DFT results

formula, symmetry, case, method, remark, volume [Å³/atom], experiment
Co3Al2B2, No. 65, -, HSEsol, -, 9.3, -
Co2Al3, No. 164, -, r²SCAN, -, 13.4, -
VNbMo4, No. 164, -, HSE06, -, 15.3, -
AuSn, P21/m, -, r²SCAN, -, 22.2, AuSn (P63/mmc): volume 22.35 Å³/atom (diffraction)
Ti2MoZr6N3, No. 12, under uniaxial strain of -3% in the [010] direction, HSE06, -, 16.5, -
In2Ga2PSb3, P3m1, -1.6% uniaxial strain along [0001], PET-OMAD-S (machine-learned potential), -, 29.1, -
Au2GeSSe2, Cmc21, -, HSE06, doubtful: it relaxed to a cell whose proportions differ from the given one's by over 8%, 30.5, -
TiMoS3Se, No. 156, under uniaxial strain of +0.75% in the [11-20] direction, vdW-DF-cx, -, 18.8, -